Calculated properties

crystal & space group & theory & atomic volume [Å3/atom] & experimental value \\
\hline
Pt$_3$Cs$_2$S$_4$ & P6$_3$/mmc, hexagonal & r2SCAN+rVV10 & 27.8 & Pt3Cs2S4 (Fmmm): volume 26.22 Å³/atom (diffraction) \\
Fe$_4$NaS$_4$ & Cmmm, orthorhombic & r2SCAN+rVV10 & 17.8 & - \\